Simulation summary

uvarovite garnet Ca3Cr2Si3O12
functional: revPBE+D3
isotropic shear modulus: 87.6 GPa
isotropic Young's modulus: 220 GPa
isotropic Poisson's ratio: 0.254
elastic constant C11: 286 GPa
elastic constant C12: 80.5 GPa
elastic constant C13: 80.5 GPa
measured: shear modulus 92 GPa (uvarovite, garnet, single crystal, 298 K), C11 304 GPa (uvarovite, garnet, single crystal, 298 K), C12 91 GPa (uvarovite, garnet, single crystal, 298 K)

bismuth copper oxyselenide [P4/nmm]
functional: HSE06+D3
isotropic shear modulus: 46.9 GPa
isotropic Young's modulus: 122 GPa
isotropic Poisson's ratio: 0.297
elastic constant C11: 176 GPa
elastic constant C12: 80.4 GPa
elastic constant C13: 71.6 GPa
measured: Young's modulus 76.5 GPa (298 K), Poisson's ratio 0.25 (298 K)

karrooite (magnesium dititanate) [Cmcm]
functional: RPBE
isotropic shear modulus: 68.0 GPa
isotropic Young's modulus: 177 GPa
isotropic Poisson's ratio: 0.302
elastic constant C11: 279 GPa
elastic constant C12: 135 GPa
elastic constant C13: 97.0 GPa
measured: Young's modulus 241 GPa (polycrystal)

zinc-blende InSb [F-43m]
functional: revPBE
isotropic shear modulus: 19.0 GPa
isotropic Young's modulus: 48.0 GPa
isotropic Poisson's ratio: 0.261
elastic constant C11: 50.7 GPa
elastic constant C12: 24.9 GPa
elastic constant C13: 24.9 GPa
measured: shear modulus 22.1 GPa (isotropic average of measured elastic constants), Young's modulus 61.9 GPa (zincblende, isotropic polycrystal average), Poisson's ratio 0.27 (sphalerite), C11 67.2 GPa (zincblende, 298 K), C12 36.7 GPa (ZnS type, single crystal, adiabatic)

pyrochlore Y2Ti2O7 [Fd-3m]
functional: HSE06+D3
isotropic shear modulus: 119 GPa
isotropic Young's modulus: 301 GPa
isotropic Poisson's ratio: 0.268
elastic constant C11: 384 GPa
elastic constant C12: 132 GPa
elastic constant C13: 132 GPa
measured: C11 329.5 GPa (single crystal, resonant ultrasound spectroscopy)

parascandolaite (potassium magnesium fluoride)
functional: DFT-PBEsol
isotropic shear modulus: 46.8 GPa
isotropic Young's modulus: 116 GPa
isotropic Poisson's ratio: 0.234
elastic constant C11: 138 GPa
elastic constant C12: 39.5 GPa
elastic constant C13: 39.5 GPa
measured: shear modulus 48.8 GPa, Poisson's ratio 0.233 (cubic perovskite, 293 K, Hill average of single-crystal elastic constants, ultrasonic pulse), C11 138.5 GPa (298 K, ultrasonic pulse superposition), C12 44.1 GPa (298 K, ultrasonic pulse superposition)

stibnite Sb2S3 [Pnma]
functional: r²SCAN+rVV10
isotropic shear modulus: 16.8 GPa
isotropic Young's modulus: 42.2 GPa
isotropic Poisson's ratio: 0.254
elastic constant C11: 33.2 GPa
elastic constant C12: 16.7 GPa
elastic constant C13: 12.9 GPa

Ni [Fm-3m]
functional: r²SCANh
isotropic shear modulus: 107 GPa
isotropic Young's modulus: 274 GPa
isotropic Poisson's ratio: 0.287
elastic constant C11: 316 GPa
elastic constant C12: 164 GPa
elastic constant C13: 164 GPa
measured: shear modulus 76 GPa (electroformed), Young's modulus 214 GPa (293 K), Poisson's ratio 0.3 (fcc), C11 250 GPa (rounded values), C12 147.3 GPa (fcc)

rock-salt VN [Fm-3m]
functional: vdW-DF-cx
isotropic shear modulus: 168 GPa
isotropic Young's modulus: 433 GPa
isotropic Poisson's ratio: 0.288
elastic constant C11: 675 GPa
elastic constant C12: 172 GPa
elastic constant C13: 172 GPa
measured: shear modulus 159 GPa (isotropic average), Young's modulus 380 GPa (cubic, 298 K); VN (Fm-3m): Poisson's ratio 0.256 (film, VRH average of measured elastic constants), C12 135 GPa (film, line-focus acoustic microscopy); VN (cubic, Fm-3m): C11 530 GPa (epitaxial single-crystal film on MgO(001), 1.2 um thick, SAW velocity directional variation)

monoclinic zirconia [P2_1/c]
functional: DFT (r2SCAN)
isotropic shear modulus: 91.4 GPa
isotropic Young's modulus: 236 GPa
elastic constant C11: 319 GPa
elastic constant C12: 176 GPa
elastic constant C13: 87.7 GPa
elastic constant C33: 249 GPa
measured: shear modulus 97 GPa (baddeleyite), Young's modulus 240 GPa (monoclinic, ceramic)

EuTiO3 [Pm-3m]
functional: optB88-vdW
isotropic shear modulus: 105 GPa
isotropic Young's modulus: 265 GPa
isotropic Poisson's ratio: 0.263
elastic constant C11: 346 GPa
elastic constant C12: 106 GPa
elastic constant C13: 106 GPa
measured: Young's modulus 280 GPa (from the resonant ultrasound elastic moduli of Li et al.), C11 307.2 GPa (cubic perovskite, single crystal, 288 K, resonant ultrasound spectroscopy), C12 107.1 GPa (at 288 K, by resonant ultrasound spectroscopy, on a single crystal)

chromium germanium carbide MAX phase
functional: rev-vdW-DF2
isotropic shear modulus: 89.8 GPa
isotropic Young's modulus: 233 GPa
isotropic Poisson's ratio: 0.300
elastic constant C11: 293 GPa
elastic constant C12: 136 GPa
elastic constant C13: 138 GPa
measured: shear modulus 80 GPa (211 MAX phase), Young's modulus 245 GPa, Poisson's ratio 0.29 (211 MAX phase)

cobalt triantimonide skutterudite
functional: DFT-PBEsol
isotropic shear modulus: 63.4 GPa
isotropic Young's modulus: 156 GPa
isotropic Poisson's ratio: 0.232
elastic constant C11: 205 GPa
elastic constant C12: 42.9 GPa
elastic constant C13: 42.9 GPa
measured: shear modulus 60 GPa (skutterudite, 298 K, 99% dense), Young's modulus 136 GPa (skutterudite, 298 K, 99% dense), Poisson's ratio 0.2 (skutterudite, 298 K, 99% dense)

neodymium hexaboride [Pm-3m]
functional: DFT (r2SCAN)
isotropic shear modulus: 117 GPa
isotropic Young's modulus: 290 GPa
isotropic Poisson's ratio: 0.234
elastic constant C11: 486 GPa
elastic constant C12: 29.5 GPa
elastic constant C13: 29.5 GPa
measured: C11 469 GPa (single crystal, 200 K, ultrasonic), C12 73 GPa (single crystal, 200 K, ultrasonic)

half-Heusler TiNiSn [F-43m]
functional: vdW-DF3-opt2
isotropic shear modulus: 70.1 GPa
isotropic Young's modulus: 179 GPa
isotropic Poisson's ratio: 0.274
elastic constant C11: 231 GPa
elastic constant C12: 81.9 GPa
elastic constant C13: 81.9 GPa
measured: shear modulus 67.5 GPa (half-Heusler, isotropic polycrystal, printed as c44, RUS), Young's modulus 171.6 GPa (half-Heusler, polycrystal, hot-pressed, RUS), Poisson's ratio 0.271 (half-Heusler, polycrystal, hot-pressed)

cubic spinel germanium nitride
functional: DFT (LDA)
isotropic shear modulus: 177 GPa
isotropic Young's modulus: 429 GPa
isotropic Poisson's ratio: 0.213
elastic constant C11: 403 GPa
elastic constant C12: 172 GPa
elastic constant C13: 172 GPa
measured: shear modulus 141 GPa (γ, spinel, nanoindentation)

matlockite-type barium fluorochloride
functional: HSEsol
isotropic shear modulus: 21.6 GPa
isotropic Young's modulus: 56.5 GPa
isotropic Poisson's ratio: 0.308
elastic constant C11: 80.6 GPa
elastic constant C12: 27.3 GPa
elastic constant C13: 39.2 GPa
measured: C11 71.9 GPa (sound velocities), C12 28.2 GPa (sound velocities), C13 31.9 GPa (sound velocities)

GdPdBi [F-43m]
functional: RPBE
isotropic shear modulus: 32.2 GPa
isotropic Young's modulus: 83.3 GPa
isotropic Poisson's ratio: 0.294
elastic constant C11: 109 GPa
elastic constant C12: 46.4 GPa
elastic constant C13: 46.4 GPa
measured: Young's modulus 102 GPa (half-Heusler, polycrystal, PEM)

fluorite-type AuIn2
functional: DFT-PBE
isotropic shear modulus: 18.2 GPa
isotropic Young's modulus: 49.2 GPa
isotropic Poisson's ratio: 0.349
elastic constant C11: 76.7 GPa
elastic constant C12: 43.4 GPa
elastic constant C13: 43.4 GPa

potassium tetracyanomercurate [Fd-3m]
functional: RPBE
isotropic shear modulus: 3.46 GPa
isotropic Young's modulus: 9.51 GPa
isotropic Poisson's ratio: 0.375
elastic constant C11: 18.0 GPa
elastic constant C12: 10.1 GPa
elastic constant C13: 10.1 GPa

rock-salt barium selenide [Fm-3m]
functional: DFT-PBEsol
isotropic shear modulus: 22.8 GPa
isotropic Young's modulus: 57.6 GPa
isotropic Poisson's ratio: 0.262
elastic constant C11: 93.6 GPa
elastic constant C12: 13.8 GPa
elastic constant C13: 13.8 GPa

β-iron monoboride [Pnma]
functional: BLYP
isotropic shear modulus: 121 GPa
isotropic Young's modulus: 313 GPa
isotropic Poisson's ratio: 0.293
elastic constant C11: 339 GPa
elastic constant C12: 196 GPa
elastic constant C13: 171 GPa
measured: Young's modulus 343 GPa (298 K), Poisson's ratio 0.15

rock-salt europium sulfide
functional: optB88-vdW
isotropic shear modulus: 41.1 GPa
isotropic Young's modulus: 99.3 GPa
isotropic Poisson's ratio: 0.209
elastic constant C11: 150 GPa
elastic constant C12: 10.5 GPa
elastic constant C13: 10.5 GPa
measured: C11 130 GPa (ultrasonic velocity), C12 11 GPa (cubic, 77 K)

CoPt3 [Pm-3m]
functional: PBE+D3
isotropic shear modulus: 105 GPa
isotropic Young's modulus: 276 GPa
isotropic Poisson's ratio: 0.319
elastic constant C11: 352 GPa
elastic constant C12: 205 GPa
elastic constant C13: 205 GPa
measured: C11 297 GPa (L12 ordered (Cu3Au type), single crystal, 300 K, inelastic neutron scattering)

Yb2Ti2O7 [Fd-3m]
functional: r²SCAN+D3
isotropic shear modulus: 113 GPa
isotropic Young's modulus: 286 GPa
isotropic Poisson's ratio: 0.270
elastic constant C11: 372 GPa
elastic constant C12: 125 GPa
elastic constant C13: 125 GPa

NiAs-type nickel(II) sulfide
functional: hybrid DFT (HSE06)
isotropic shear modulus: 52.5 GPa
isotropic Young's modulus: 136 GPa
isotropic Poisson's ratio: 0.291
elastic constant C11: 187 GPa
elastic constant C12: 75.8 GPa
elastic constant C13: 65.8 GPa

CsCl-type TiCo
functional: BLYP
isotropic shear modulus: 56.1 GPa
isotropic Young's modulus: 150 GPa
isotropic Poisson's ratio: 0.338
elastic constant C11: 233 GPa
elastic constant C12: 115 GPa
elastic constant C13: 115 GPa
measured: shear modulus 54 GPa, Young's modulus 143 GPa, C11 203 GPa (rectangular parallelepiped resonance), C12 129 GPa (rectangular parallelepiped resonance)

antifluorite Be2B [Fm-3m]
functional: optB88-vdW
isotropic shear modulus: 114 GPa
isotropic Young's modulus: 272 GPa
isotropic Poisson's ratio: 0.191
elastic constant C11: 262 GPa
elastic constant C12: 88.9 GPa
elastic constant C13: 88.9 GPa
measured: shear modulus 130 GPa (ceramic, contains BeO and BeB2 impurities, some porosity)

C15 CaAl2
functional: HSEsol
isotropic shear modulus: 45.1 GPa
isotropic Young's modulus: 108 GPa
isotropic Poisson's ratio: 0.201
elastic constant C11: 123 GPa
elastic constant C12: 29.4 GPa
elastic constant C13: 29.4 GPa
measured: Young's modulus 85.5 GPa (nanoindentation), C11 97 GPa

C15 Laves phase TaV2
functional: revPBE
isotropic shear modulus: 33.2 GPa
isotropic Young's modulus: 94.3 GPa
isotropic Poisson's ratio: 0.417
elastic constant C11: 247 GPa
elastic constant C12: 162 GPa
elastic constant C13: 162 GPa
measured: shear modulus 47.8 GPa (10 K, resonant ultrasound spectroscopy), Poisson's ratio 0.375 (300 K, resonant ultrasound spectroscopy); TaV2 (alloy, Im-3m): Young's modulus 143.8 GPa (295 K, resonant ultrasound spectroscopy)

rutile manganese(II) fluoride [P4_2/mnm]
functional: DFT (r2SCAN)
isotropic shear modulus: 28.2 GPa
isotropic Young's modulus: 77.0 GPa
isotropic Poisson's ratio: 0.366
elastic constant C11: 107 GPa
elastic constant C12: 89.4 GPa
elastic constant C13: 79.2 GPa
measured: shear modulus 30.84 GPa (rutile, 298 K, Hill average from single-crystal elastic constants, resonance), Poisson's ratio 0.343 (rutile, 298 K, Hill average from single-crystal elastic constants, resonance), C11 101.9 GPa (295 K, average of earlier room-temperature measurements), C12 78 GPa (rutile, single crystal, resonance frequency), C13 70.9 GPa (295 K, average of earlier room-temperature measurements)

chalcopyrite CuGaSe2 [I-42d]
functional: LAK
isotropic shear modulus: 33.8 GPa
isotropic Young's modulus: 86.2 GPa
isotropic Poisson's ratio: 0.276
elastic constant C11: 92.8 GPa
elastic constant C12: 48.1 GPa
elastic constant C13: 51.0 GPa